Experiment gives unstrained Al0.5Ga0.5As (alloy, F-43m) a thermal conductivity of 11 W/(m K) (alloy). Calculations on GaAlAs2 (P3m1, #156) (uniaxial strain ∥ [0001]: +1.2%) with PET-OMAD-S (machine-learned potential) yield a lattice thermal conductivity at 300 K, averaged over x, y and z of 29.33 W m⁻¹ K⁻¹, an in-plane (⊥ c) lattice thermal conductivity at 300 K of 31.36 W m⁻¹ K⁻¹, a κL along the c axis at 300 K of 25.26 W m⁻¹ K⁻¹ and an isotopically pure lattice thermal conductivity κ_pure at 300 K, averaged over x, y and z of 29.73 W m⁻¹ K⁻¹.
Calculations on thallium indium disulfide-III with PET-OMat-S (machine-learned potential) yield a lattice thermal conductivity at 300 K, averaged over x, y and z of 1.014 W m⁻¹ K⁻¹, an in-plane (⊥ c) lattice thermal conductivity at 300 K of 1.137 W m⁻¹ K⁻¹, a κL along the c axis at 300 K of 0.770 W m⁻¹ K⁻¹ and an isotopically pure lattice thermal conductivity κ_pure at 300 K, averaged over x, y and z of 1.015 W m⁻¹ K⁻¹.
Calculations on cubic rubidium magnesium fluoride with PET-MAD-S 1.6+D3(BJ) (machine-learned potential) yield a lattice thermal conductivity at 300 K, averaged over x, y and z of 6.293 W m⁻¹ K⁻¹ and an isotopically pure lattice thermal conductivity κ_pure at 300 K, averaged over x, y and z of 6.360 W m⁻¹ K⁻¹.
Experiment gives BP (F-43m) a thermal conductivity of 540 W/(m K). Calculations on zinc-blende boron phosphide with GGA-PBEsol yield a lattice thermal conductivity at 300 K, averaged over x, y and z of 515.5 W m⁻¹ K⁻¹ and an isotopically pure lattice thermal conductivity κ_pure at 300 K, averaged over x, y and z of 576.8 W m⁻¹ K⁻¹.
With PET-OMat-S (machine-learned potential), we obtain for Si2N2O (Cmc21) (at 6 GPa) a lattice thermal conductivity at 300 K, averaged over x, y and z of 70.14 W m⁻¹ K⁻¹ and an isotopically pure lattice thermal conductivity κ_pure at 300 K, averaged over x, y and z of 71.16 W m⁻¹ K⁻¹.
With GGA-PBEsol, we obtain for CaMg2As2 (P-3m1, #164) a lattice thermal conductivity at 300 K, averaged over x, y and z of 5.815 W m⁻¹ K⁻¹, an in-plane (⊥ c) lattice thermal conductivity at 300 K of 6.071 W m⁻¹ K⁻¹, a κL along the c axis at 300 K of 5.302 W m⁻¹ K⁻¹ and an isotopically pure lattice thermal conductivity κ_pure at 300 K, averaged over x, y and z of 5.882 W m⁻¹ K⁻¹.
As measured, CdTe (F-43m) has a thermal conductivity of 5.714 W/(m K) (295 K, photopyroelectric). Calculations on zinc-blende CdTe (F-43m) with GGA-PBEsol yield a lattice thermal conductivity at 300 K, averaged over x, y and z of 6.351 W m⁻¹ K⁻¹ and an isotopically pure lattice thermal conductivity κ_pure at 300 K, averaged over x, y and z of 6.511 W m⁻¹ K⁻¹.
With GGA-PBEsol, we obtain for Na2HgO2 (I4/mmm, #139) (external pressure of 7.5 GPa) (remark: doubtful) a lattice thermal conductivity at 300 K, averaged over x, y and z of 12.37 W m⁻¹ K⁻¹, a κL along the c axis at 300 K of 14.21 W m⁻¹ K⁻¹ and an isotopically pure lattice thermal conductivity κ_pure at 300 K, averaged over x, y and z of 12.49 W m⁻¹ K⁻¹.
Measurements on BaCd2As2 (P-3m1) find a thermal conductivity of 2.8 W/(m K) (polycrystal, 300 K, less the electrons' part) and a thermal conductivity of 2.83 W/(m K) (polycrystal, 295 K, laser flash). Calculations on CaAl2Si2-type BaCd2As2 (P-3m1, #164) with PET-MAD-S 1.6 (machine-learned potential) yield a lattice thermal conductivity at 300 K, averaged over x, y and z of 3.066 W m⁻¹ K⁻¹, an in-plane (⊥ c) lattice thermal conductivity at 300 K of 3.397 W m⁻¹ K⁻¹, a κL along the c axis at 300 K of 2.404 W m⁻¹ K⁻¹ and an isotopically pure lattice thermal conductivity κ_pure at 300 K, averaged over x, y and z of 3.089 W m⁻¹ K⁻¹.
Experimentally, unstrained ZnS (F-43m) has a thermal conductivity of 27 W/(m K) (m-ZnS grade). Experimentally, unstrained ZnS (cubic, F-43m) has a thermal conductivity of 26.6 W/(m K) (single crystal, 298 K). With PET-OMat-S (machine-learned potential), we obtain for zinc-blende ZnS (uniaxial strain ∥ [001]: -3%) a lattice thermal conductivity at 300 K, averaged over x, y and z of 35.41 W m⁻¹ K⁻¹, an in-plane (⊥ c) lattice thermal conductivity at 300 K of 35.02 W m⁻¹ K⁻¹, a κL along the c axis at 300 K of 36.18 W m⁻¹ K⁻¹ and an isotopically pure lattice thermal conductivity κ_pure at 300 K, averaged over x, y and z of 39.87 W m⁻¹ K⁻¹.
Experiment gives unstrained SiO2 (quartz, P3121) a thermal conductivity of 7.6 W/(m K) (293 K) and a thermal conductivity of 13 W/(m K) (single crystal, along c, 298 K). Experiment gives unstrained SiO2 (α-quartz, P3121) a thermal conductivity of 6.2 W/(m K) (single crystal, in the basal plane, 293 K). Calculations on α-quartz silica (+2% (0001) biaxial strain) with GGA-PBEsol (remark: doubtful) yield a lattice thermal conductivity at 300 K, averaged over x, y and z of 3.509 W m⁻¹ K⁻¹, an in-plane (⊥ c) lattice thermal conductivity at 300 K of 3.045 W m⁻¹ K⁻¹, a κL along the c axis at 300 K of 4.438 W m⁻¹ K⁻¹ and an isotopically pure lattice thermal conductivity κ_pure at 300 K, averaged over x, y and z of 3.516 W m⁻¹ K⁻¹.
Experimentally, CuAlO2 (R-3m) has a thermal conductivity of 3.5 W/(m K) (delafossite, 298 K, bulk material). Calculations on delafossite CuAlO2 (R-3m) with PET-OMat-S (machine-learned potential) yield a lattice thermal conductivity at 300 K, averaged over x, y and z of 47.20 W m⁻¹ K⁻¹, an in-plane (⊥ c) lattice thermal conductivity at 300 K of 41.35 W m⁻¹ K⁻¹, a κL along the c axis at 300 K of 58.89 W m⁻¹ K⁻¹ and an isotopically pure lattice thermal conductivity κ_pure at 300 K, averaged over x, y and z of 47.77 W m⁻¹ K⁻¹.
As measured, unstrained ZnSe (F-43m) has a thermal conductivity of 18 W/(m K) (300 K, CVD material). Calculations on sphalerite zinc selenide (+1.5% (001) biaxial strain) with PET-MAD-S 1.6 (machine-learned potential) yield a lattice thermal conductivity at 300 K, averaged over x, y and z of 19.66 W m⁻¹ K⁻¹, an in-plane (⊥ c) lattice thermal conductivity at 300 K of 19.68 W m⁻¹ K⁻¹, a κL along the c axis at 300 K of 19.63 W m⁻¹ K⁻¹ and an isotopically pure lattice thermal conductivity κ_pure at 300 K, averaged over x, y and z of 21.01 W m⁻¹ K⁻¹.